Task: estimate the MACE-MPA-0 (machine-learned potential) result for ZnTe.
Answer: volume 29.9 Å³/atom
Measurements on it find a volume of 28.22 Å³/atom (diffraction).

Q: What does PBEsol give for PbB₂C₂ (I4/mcm, No. 140)?
A: The volume is 12.5 Å³/atom.

Q: What does PET-OMat-S (machine-learned potential) give for ZnCuMgO₃ (P3m1, No. 156)?
A: The volume is 12.1 Å³/atom.

Task: estimate the SevenNet-l3i5+D3(BJ) (machine-learned potential) result for K2NiF4-type PbBa₂O₄.
Answer: volume 18.1 Å³/atom
In the lab, it shows a volume of 17.44 Å³/atom (diffraction).